DFT results

DFT-PBEsol gives monoclinic Ge2Sb2Te5 [#8] a ΔE_f of -0.1 eV/atom. In experiments on Ge2Sb2Te5 (layered tetradymite-like, P-3m1), the formation enthalpy is -96.16 kJ/mol (298 K, silver-saturated, extrapolated from 455-505 K, EMF of galvanic cells).
DFT-PBEsol predicts that YGaAlN3 [I4mm] has a ρ of 5.662 g/cm^3, a nearest-neighbor distance averaged over all atoms of 2.009 Å, a unit-cell edge length a of 3.194 Å, a lattice constant c of 13.09 Å and a d_avg (Ga site to first-shell neighbours) of 1.909 Å.
DFT-PBEsol predicts that a 2D sheet of GeSSe (in the SnSSe lattice) (remark: doubtful) has a VBM depth below vacuum of 6.3 eV.
DFT-PBEsol predicts that tetragonal AlTaO4 [#115] has an average volume per atom of 10 Å³ per atom. As measured, AlTaO4 (C2/m) has a volume of 11.73 Å³/atom (diffraction).
DFT-PBEsol gives trigonal Hf2ZrO6 [#164] a computed energy gap of 3.5 eV.
MACE-MPA-0 (machine-learned potential) predicts that monoclinic Pb3C2Ge [#8] has a ΔE_f of 1.1 eV/atom.
PET-OMAD-S (machine-learned potential) predicts that trigonal Ga5AlSb6 [#156] has an average volume per atom of 29 Å³ per atom.
LDA (VWN) predicts that tetragonal LaMnZn2 [#123] (in the LaMnAu2 lattice) has a net spin moment of 0.8 μ_B/atom.
HSE06@PBE gives CuAu-ordered Al0.5Ga0.5N [#115] (-1% biaxial strain parallel to (001)) a computed energy gap of 4.2 eV.
DFT-PBE gives monoclinic ordered Sn0.75Ge0.25O [#8] (remark: doubtful: it includes the strain energy of another functional's geometry) a ΔE_f of -1.1 eV/atom.
DFT (LDA) predicts that orthorhombic CdSn5Se6 [#35] (ε_[010] = +1%, uniaxial) has a density of states within about 0.4 eV of the Fermi energy of 0.185 states/eV per atom.
DFT-PBEsol gives InN [F-43m] an average volume per atom of 15 Å³ per atom. In experiments on InN (P63mc), the volume is 15.39 Å³/atom (diffraction).
PET-OMat-S (machine-learned potential) predicts that rhombohedral Ni3PSn2Cl [#160] (under uniaxial strain of +2% in the [11-20] direction, other dimensions fixed) has a strain energy of 2.025 meV atom⁻¹ and a σ_uniaxial (tensile > 0) of 1.839 GPa.
DFT-PBEsol gives tetragonal Li4CaN2 [#141] ((001) in-plane biaxial strain of +2.4%, no out-of-plane cell relaxation) a nearest-neighbor distance averaged over all atoms of 2.045 Å, a shortest bond length from Li to its first coordination sphere of 1.914 Å and a distance from Li to its farthest first-shell neighbor of 2.183 Å.
DFT-PBEsol predicts that WO3 [Pm-3m] (+1.5% biaxial strain in the (110) plane, other dimensions held) (remark: doubtful) has a lowest zone-center optical phonon frequency (negative if imaginary) of -359.3 1/cm.
PET-OMAD-S (machine-learned potential) predicts that trigonal Cd4Zn2S5Te [#156] has a lowest zone-center optical phonon frequency (negative if imaginary) of 23.17 1/cm.